{"formula": "B1 KH", "xc": "DFT (PBEsol)", "bulk modulus [GPa]": 15, "measured": "bulk modulus 15.6 GPa (powder, high-pressure X-ray diffraction)"}
{"formula": "w-AlN", "case": "+2.4% uniaxial strain parallel to [1-100]", "xc": "MACE-MPA-0+D3(BJ) (machine-learned potential)", "volume [Å³ per atom]": 11, "measured": "unstrained AlN (P63mc): volume 10.43 Å³/atom (diffraction)"}